DFT results

PBEsol run on Sr₃ZrTi₂O₉ (P-3m1, No. 164) (remark: doubtful) finished: directionally averaged hole effective mass (harmonic mean) = 1.166 m_e
r2SCAN+rVV10 run on GaAlS₃ (Imma, No. 74) finished: DOS within ~0.2 eV of E_F = 0.066 states/eV per atom
PET-MAD-S 1.6 (machine-learned potential) run on InGaAlN₃ (Cm, No. 8) finished: lowest ω_opt(Γ) (< 0 if imaginary) = 95.07 1/cm
WC run on Mn₃Pd₃AsP₂ (P-6, No. 174) finished: magnetization M = 1.16 μ_B/atom
MACE-MPA-0 (machine-learned potential) run on SrTaO₃ (Pm-3m, No. 221), using the BaTaO₃ cell parameters finished: bulk modulus B = 138 GPa
SevenNet-0 (machine-learned potential) run on ordered Ga₀.₅Al₀.₅N (P3m1, No. 156), (11-20) in-plane biaxial strain of +1% (remark: without LO-TO splitting) finished: ω_max(Γ) = 651 1/cm
LDA run on Mn₂AgAl (P4/mmm, No. 123), AFM stacking of FM (100) layers finished: DOS within ~0.4 eV of E_F = 0.870 states/eV per atom, highest spin magnetic moment among all atomic sites = 2.459 μB, ΔE vs. FM start = 29.19 meV per Mn atom
PBEsol run on Pb₂ZrSnO₆ (P4mm, No. 99), using the Pb₂ZrTiO₆ cell parameters finished: nearest-neighbor distance averaged over all atoms = 2.111 Å, average distance from the Sn site to the atoms in its nearest-neighbour shell = 1.976 Å
LDA run on nickel germanide (NiGe) (F-43m, No. 216) finished: enthalpy of formation = 0.38 eV/atom
PBE run on Ni₄As₃Bi (Pmm2, No. 25) finished: V/N = 15.9 Å3/atom
r2SCAN+rVV10 run on Ge₄SSe₂Te (Pm, No. 6), Pm site ordering, fraction of unlike pairs = 67% finished: total energy with respect to the Pm configuration with 44% unlike-atom pairs = -0.686 meV/atom
PBE run on Ta₂Nb₅C₇ (C2/m, No. 12), C2/m site ordering, fraction of unlike pairs = 38% finished: DOS within ~0.4 eV of E_F = 0.351 states/eV per atom, total energy with respect to the C2/m configuration with 33% unlike-atom pairs = -0.916 meV/atom
PBE run on L21 TiFe₂Sn, under +3.38% shear between [001] and [110] finished: nearest-neighbor distance averaged over all atoms = 2.566 Å, minimum first-shell coordination distance d_min of Fe = 2.561 Å, longest Fe bond length in the first coordination shell = 2.665 Å
PBE run on ScCoTe (P-43m) (remark: doubtful: it includes the strain energy of another functional's geometry) finished: enthalpy of formation = -0.28 eV/atom
PBEsol run on chalcopyrite beryllium silicon nitride finished: theoretical VBM–CBM gap = 3.42 eV
mBJ run on cadmium thiogallate (CdGa₂S₄) (Fd-3m, No. 227) finished: conduction-band effective mass = 0.49 m_e [lab value: CdGa2S4 (I-4): electron mass 0.21 m_e (single crystal, along c, 10 K, analysis of measured exciton spectra)]
HSE06@PBE run on Sn₂SiGeO₈ (Pmmm, No. 47), (001) in-plane biaxial strain of -1% finished: theoretical minimum direct band gap = 3.080 eV
HSE06 run on TaSbO₅ (I4mm, No. 107), 20 GPa finished: theoretical minimum direct band gap = 2.965 eV
optB88-vdW run on hcp Li (P63/mmc) (remark: without LO-TO splitting) finished: ω_max(Γ) = 318 1/cm
GFN1-xTB (tight binding) run on ZrWS₄ (P-6m2, No. 187) (remark: doubtful: it relaxed to a cell whose proportions differ from the given one's by over 8%) finished: single-crystal elastic constant C33 = 78.69 GPa, single-crystal elastic constant C44 = 9.02 GPa
MACE-MPA-0 (machine-learned potential) run on Li₆PbO₅ (I4mm, No. 107) finished: V/N = 10.4 Å3/atom
PBE run on Fe₃SnGe (R3m, No. 160) finished: V/N = 15.0 Å3/atom
WC run on 21R-silicon carbide, (10-10) in-plane biaxial strain of -0.8% finished: conduction-band effective mass = 0.44 m_e [lab value: unstrained SiC (α, P63mc): electron mass 0.6 m_e (averaged effective mass)]
revTPSS run on ordered GaP₀.₅As₀.₅ (P-4m2, No. 115), using the Al₂PAs cell parameters finished: conduction-band effective mass = 0.07 m_e
r2SCAN+rVV10 run on nickel thiophosphate (NiPS₃) (C2/m, No. 12), (001) in-plane biaxial strain of -0.5% finished: directionally averaged hole effective mass (harmonic mean) = 0.996 m_e, highest spin magnetic moment among all atomic sites = 1.350 μB, strain energy = 0.615 meV/atom, ⟨σ_∥⟩ (tension positive) = -0.963 GPa [lab value: unstrained NiPS3 (monoclinic layered honeycomb, C2/m): ordered moment 1.05 μB (for Ni, quoted from earlier experiment)]
PBE+D3(BJ) run on ordered In₀.₅Ga₀.₅Se (P6₃mc, No. 186) finished: lattice parameter a = 3.892 Å, unit-cell parameter c = 16.41 Å, mass density = 5.283 g/cc, nearest-neighbor distance averaged over all atoms = 2.570 Å
MEAM (force field) run on hcp Y (P63/mmc), +1.5% uniaxial strain along [11-20], other dimensions held (remark: without LO-TO splitting) finished: ω_max(Γ) = 136 1/cm
PBEsol run on beta-Zr₂N₂S finished: V/N = 14.2 Å3/atom [lab value: volume 14.47 Å³/atom (diffraction)]
PBEsol run on LiZnPTe₄ (I-4, No. 82) finished: mass density = 4.833 g/cc, nearest-neighbor distance averaged over all atoms = 2.527 Å, lattice parameter a = 6.506 Å, unit-cell parameter c = 9.963 Å, average distance from the Te site to the atoms in its nearest-neighbour shell = 2.468 Å
PBEsol run on Ti₃Mn₃InBi (Amm2, No. 38) (remark: doubtful) finished: DOS within ~0.2 eV of E_F = 0.876 states/eV per atom, spin polarization near the Fermi level = -6.47 %, highest spin magnetic moment among all atomic sites = 2.442 μB
PBEsol run on tungstic oxide (WO₃) (P4/nmm, No. 129) finished: mass density = 6.907 g/cc, lattice parameter a = 5.338 Å, unit-cell parameter c = 3.913 Å [lab value: a = 5.25, c = 3.915 Å (α (tetragonal), phase stable 720 to 900 C); WO3 (P21/c): density 7.16 g/cm³ (specific gravity)]
PET-OMat-S (machine-learned potential) run on α-cobalt (P6₃/mmc, No. 194), 15 GPa (remark: without LO-TO splitting) finished: ω_max(Γ) = 370 1/cm